moncheite (PtTe2), +3% uniaxial strain parallel to [0001] by LDA → calculated bandgap 0.0 eV [observed: PtTe2 (1T monolayer, P-3m1): band gap 0.51 eV (monolayer, film, scanning tunneling spectroscopy)]